{"compound": "Al3InS6", "space_group": "R3, rhombohedral", "method": "MACE-MPA-0 (machine-learned potential)", "enthalpy of formation [eV atom⁻¹]": -0.87}
{"compound": "YTiSi", "space_group": "P4/nmm", "method": "vdW-DF-cx", "computed bandgap energy [eV]": 0.00}
{"compound": "Sc2S3", "space_group": "C2/c, monoclinic", "method": "r2SCAN+D3(BJ)", "average volume per atom [Å³ per atom]": 20.8}
{"compound": "Cu7In", "space_group": "Fm-3m, cubic", "method": "DFT (PBEsol)", "lowest q = 0 optical phonon frequency ν_opt (minus sign if imaginary) [cm^-1]": 78.96, "dimensionless electron–phonon coupling λ_el-ph": 0.193, "electron mean free path at 300 K [nm]": 22.96}
{"compound": "Zr2Hf2CoIrSi4", "space_group": "C222, orthorhombic", "method": "r2SCAN meta-GGA", "calculated density [g/cm3]": 8.861, "mean distance to the closest neighbouring atom [Å]": 2.517, "length of lattice vector a [Å]": 5.532, "b-axis lattice constant [Å]": 11.08, "c-axis lattice parameter [Å]": 5.519, "average distance from the Hf site to its 8 nearest neighbors [Å]": 2.656}
{"compound": "hexagonal ZrO", "experiment": "ZrO (Fm-3m): volume 12.33 Å³/atom (diffraction)", "method": "DFT-LDA", "average volume per atom [Å³ per atom]": 12.4}
{"compound": "Ag2CdVTe4", "space_group": "I-42m, tetragonal", "system": "-0.5% [001] uniaxial strain", "method": "SevenNet-0 (machine-learned potential)", "remark": "without LO-TO splitting", "highest-frequency Γ mode without LO–TO splitting [cm^-1]": 202}
{"compound": "L21 Co2FeAl", "system": "+1.5% uniaxial deformation along [111], cell otherwise fixed", "experiment": "CoFe0.5Al0.5 (Pm-3m): ordered moment 2.68 μB (film, 10 nm, for Fe, 300 K, XMCD sum rules)", "method": "optB88-vdW", "mean density of states in a window of roughly ±0.2 eV centred on E_F [states/eV per atom]": 0.280, "average Fermi velocity [10⁵ m/s]": 6.019, "spin polarisation near the Fermi level [%]": 53.87, "maximum site-projected spin moment [μ_B]": 2.709, "elastic strain energy [meV atom⁻¹]": 2.706, "longitudinal stress in uniaxial tension (+) or compression (−) [GPa]": 5.109}